DFT results

crystal; system; method; remark; result; observed
A15 vanadium-gallium; shear strain of +3.6% between the [110] and [001] directions; HSE06; "doubtful: the cell isn't fully relaxed; without LO-TO splitting"; highest-frequency Γ mode without LO–TO splitting 273 cm^-1; -
rhombohedral molybdenum disulfide; 1 GPa; rev-vdW-DF2; -; cell volume per atom 17.5 Å³/atom; MoS2 (R3m) at ambient pressure: volume = 17.73 Å³/atom (diffraction)